Computed values

In the lab, Ge2Sb2SeTe4 (alloy, R-3m) shows a band gap of 0.59 eV (film, FTIR reflectance and ellipsometry). We ran DFT (PBEsol) on Ge2Sb2SeTe4 (space group Cm, #8) and found that its calculated E_gap is 0.0 eV. We ran PET-OMAD-S (machine-learned potential) on the BaSr4Zn(110) surface (space group P4/mmm, #123) (8.5-Å-thick slab) and found that its specific surface energy is 0.3 J/m2. When Zr4Sn (space group Imma, #74) is calculated with TM, the near-Fermi-level density of states (DOS, window half-width ≈ 0.4 eV) is 1.150 states/eV per atom. We ran hybrid DFT (HSE06) on a neutral vacant Zn site (Va_{Zn}) (8-fold site) in MgY3Zn4 (space group R-3m, #166) (supercell of 32 atoms) and found that its near-Fermi-level density of states (DOS, window half-width ≈ 0.4 eV) is 0.534 states/eV per atom.